Compound; Symmetry; Case; Theory; Remark; Result; experimental value
1T-HfSe2; P-3m1; sheet, 1 layer; HSE06@PBE; -; electron affinity 4.60 eV; -
Al₂AgCo; P4/mmm; under -3% of biaxial strain in the (001) plane (on the ordered crystal's own axes); PBEsol; -; "a-axis length 2.764 angstrom; c-axis lattice parameter 7.041 angstrom"; -
Ge₂BiSbTe₅; Cm; (0 1 0) face, 12.3 Å film; PBE; -; IP 4.69 eV; -
CsRbCd2Br6; Fm-3m; -; r²SCAN; -; "VRH shear modulus G 13.83 GPa; Hill Young's modulus EH 35.88 GPa; frequency of the highest optical mode at Γ in the computed cell 185.7 cm-1; Poisson's ratio (Voigt–Reuss–Hill average) 0.298; longitudinal sound velocity vl (polycrystalline) 3.252 km s⁻¹; vt (polycrystal) 1.746 km s⁻¹"; -
HfSnGe2Si4O16; C2; -; LDA; doubtful: it includes the strain energy of another functional's geometry; mixing enthalpy with respect to C2 SnGeSi₂O₈ and C2 HfGeSi₂O₈ -0.868 meV/atom; -
Ti₂InLiO₆; R3; neutral Ti vacancy (V_Ti) (site 1 of 2), 40-atom cell, from the pure elements; PET-OMat-S (machine-learned potential); -; E_f 13.96 eV; -
CaSrN; P2/m; (1 1 0) face, 6.3 Å film; PBEsol; -; workfunction 2.37 eV; -
SnCuAg₂; P2₁/m; (0 1 0) face, 4.5 Å film; LDA; -; workfunction 4.65 eV; -
Zn₃Cd₃S₄Se₂; P3m1; -; LDA; -; orientationally averaged effective hole mass (harmonic average) 0.283 m0; -
wurtzite GaP; P6₃mc; -; PBE; -; "a-axis length 3.885 angstrom; c-axis lattice parameter 6.399 angstrom; D_calc 3.998 g cm⁻³; mean nearest-neighbour distance 2.383 angstrom; shortest interatomic distance d_min 2.383 angstrom"; "GaP (F-43m): density 4.13 g/cm³ (theoretical density); GaP (P63mc): a = 3.842, c = 6.335 Å (nanostructure, synchrotron X-ray diffraction)"
TiSiC₂; P6₃mc; neutral Si-on-C antisite defect (Si_C) (next to 3 Si and 1 Ti), 32-atom cell, from the pure elements; AM05; doubtful: it includes the strain energy of another functional's geometry; E_f 1.83 eV; -
Sc3InGa2N6; R3; -; PBE; -; "orientationally averaged effective hole mass (harmonic average) 2.229 m0; VRH shear modulus G 56.14 GPa; Hill Young's modulus EH 148.6 GPa; frequency of the highest optical mode at Γ in the computed cell 620.1 cm-1; mixing enthalpy with respect to P3m1 ScInN₂ and P3m1 ScGaN₂ -7.723 meV/atom; Poisson's ratio (Voigt–Reuss–Hill average) 0.324"; -
ordered Mg₀.₁₂₅Hg₀.₃₇₅Zn₀.₅S; R3m; -; PBEsol; -; mean atomic volume 21.8 Å3/atom; -
MnCaLi₃N₃; R3̄; substitutional Sb impurity at the Ca site (Sb_Ca), 1 in 4; PBEsol; -; "net spin magnetisation per cell 1 Bohr magnetons; highest spin magnetic moment among all atomic sites 2.201 Bohr magnetons"; -
TaNb₄C₃N₂; Amm2; -; r²SCAN; doubtful: it includes the strain energy of another functional's geometry; mixing enthalpy with respect to Amm2 Nb₄TaN₅ and Amm2 Nb₄TaC₅ -21.39 meV/atom; -
BeCl₂; P3̄m1; -; r²SCAN+D3(BJ); -; "a-axis length 3.239 angstrom; c-axis lattice parameter 5.686 angstrom; D_calc 2.568 g cm⁻³; mean nearest-neighbour distance 2.251 angstrom; average interlayer spacing 5.686 angstrom"; BeCl2 (α' (metastable, orthorhombic body-centred, SiS2 type), Ibam): density 1.899 g/cm³
ordered Ta₀.₂₅Nb₀.₇₅N; P6̄m2; substitutional vanadium impurity at the Nb site (site 2 of 2), 1 in 12; PBE; -; energy of substitution 0.33 eV; -
InSbTe₃; R3m; -; PBE+D3; doubtful; N(E) within ~0.2 eV of EF 0.183 states/eV per atom; -
YNaS₂; R3̄m; -; PBE0; -; "calculated largest eigenvalue gap in the neighborhood of the Fermi level 3.950 eV; calculated HOMO-LUMO gap 3.950 eV"; YNaS2 (R-3m): band gap 4.01 eV (doped, band edge in photoluminescence excitation)
ordered Zr₀.₅Ti₀.₅O₂; -; slab cut parallel to the (100) plane, about 8 Å thick; PBEsol; -; electron affinity 3.94 eV; -
AgI; Fm3̄m; substitutional S impurity at the I site (S_I), 12.5% S; PBEsol; -; "calculated largest eigenvalue gap in the neighborhood of the Fermi level 0.336 eV; calculated HOMO-LUMO gap 0.000 eV"; undoped AgI (P63mc): band gap 2.8 eV
A15 Nb₃Ge; Pm3̄n; substitutional Bi impurity at the Ge site (Bi_Ge), 1 in 8; optB86b-vdW; doubtful: it includes the strain energy of another functional's geometry; energy of substitution 1.26 eV; -
MoVB₄; Pmmm; neutral vanadium-on-Mo antisite defect, 24-atom cell; r²SCAN; -; N(E) within ~0.4 eV of EF 0.404 states/eV per atom; -
LaYO3; P3m1; (11-20) surface, 5.7 Å film; MACE-MPA-0 (machine-learned potential); -; specific surface energy 1.18 J/m²; -